| Formula | Symmetry | Case | Method | Remark | Result | experiment |
|---|---|---|---|---|---|---|
| alpha-Fe(110) surface | - | thickness t = 6.0 Å | PET-OMat-S (machine-learned potential) | - | surface energy 2.59 J/m2 | Fe (Im-3m): mean surface energy = 2 J/m² (rounded value) |
| 2H-SiC | P63mc | (10-10) surface, 13.3 Å film, hydrogen-capped | PBEsol | - | electron affinity 2.48 eV | - |
| CdEu2Hg | I4/mmm | - | SCAN | - | largest spin moment on one atom 6.642 μB | - |
| Al6NiRu(11-20) surface | P-6m2 | thickness t = 10.4 Å | LDA | - | mean distance to the nearest neighbour 2.431 Å; distance between the film's outermost nuclei 8.725 Å; shortest distance between two atoms 2.285 Å | - |
| PdSi(001) surface | P2_13 | thickness t = 4.9 Å | PBEsol | doubtful | density of states within about 0.2 eV of the Fermi level 0.249 states/eV per atom | - |
| SiSn | Ama2 | As_Si center (3-fold site), on 1 of 16 sublattice sites | PET-MAD-S 1.6 (machine-learned potential) | - | substitution energy -0.59 eV | - |
| Ti2CTe2 | I4/mmm | sheet, 1 layer | LDA | - | cleavage energy 0.28 J/m2 | - |
| MgCdCl4 | C2/m | sheet, 1 layer | r²SCAN | - | theoretical band gap 4.92 eV | - |
| GePdPtSi | Pmc2_1 | neutral Pt_i center, periodic cell with 32 atoms | optB88-vdW | - | density of states within about 0.4 eV of the Fermi level 0.271 states/eV per atom | - |
| BiSn | - | (001)-oriented slab, approximately 10 Å thick, with Al on the outermost Sn sites | PBEsol | - | mean distance to the nearest neighbour 2.917 Å; height between the outermost atoms 6.992 Å; distance from a replaced site to the nearest atom of the rest of the film 2.876 Å | - |
| monoclinic O2Zr(001) surface | - | thickness t = 10.4 Å | PBEsol | - | mean distance to the nearest neighbour 2.009 Å; distance between the film's outermost nuclei 9.937 Å; shortest distance between two atoms 1.956 Å | - |
| Ru5Ta2Ti3 | P2/m | - | MACE-MPA-0 (machine-learned potential) | - | energy of formation -0.60 eV/atom | - |
| Cd2Te3Zn | Cm | Ag_Zn center, on 1 of 5 sublattice sites | LDA | doubtful: it includes the strain energy of another functional's geometry | substitution energy 1.16 eV | - |
| C4Mo3W | Imm2 | - | MACE-MPA-0 (machine-learned potential) | - | bulk modulus 394 GPa | - |
| GaSb(110) surface | P4/mmm | thickness t = 11.6 Å | PBEsol | - | work function 4.44 eV | GaSb (F-43m): work function = 4.76 eV (single crystal, (110) face, p-type) |
| MgTe(10-10) surface | P6_3mc | thickness t = 4.0 Å | PBE0@PBE | - | theoretical smallest direct gap 4.315 eV | bulk MgTe (F-43m): band gap = 3.6 eV |
| MoSe4W | P-3m1 | neutral V_Mo center, periodic cell with 36 atoms | LDA | - | largest spin moment on one atom 0.000 μB | - |
| Sc2InN3 | P-3m1 | (10-10) surface, 8.4 Å film | SCAN | doubtful: it includes the strain energy of another functional's geometry | surface energy 3.05 J/m2 | - |
| Al7CuRu8 | I4/mmm | In_Al center (site 2 of 3), on 1 of 14 sublattice sites | optB86b-vdW | doubtful: it includes the strain energy of another functional's geometry | substitution energy 2.03 eV | - |
| Ba2O9SrTi3 | P-3m1 | - | rigid-ion Morse (force field) | - | volume 12.6 Å³/atom | - |
| YIr2Si2 | I4/mmm | neutral N interstitial, 25-atom cell | r²SCAN | - | largest shift of a host atom 0.436 Å | - |
| Bi2Sb2SeTe5 | Pm | two-dimensional (2D) nanosheet, number of layers: 1 | r2SCAN+D3(BJ) | - | cleavage energy 0.31 J/m2 | - |
| IrO4Ru(100) surface | P-42_1m | thickness t = 6.7 Å | PBEsol | - | surface energy 2.03 J/m2 | - |
| Al12Mo | Im-3 | - | PBEsol | - | density of states within about 0.4 eV of the Fermi level 0.319 states/eV per atom | - |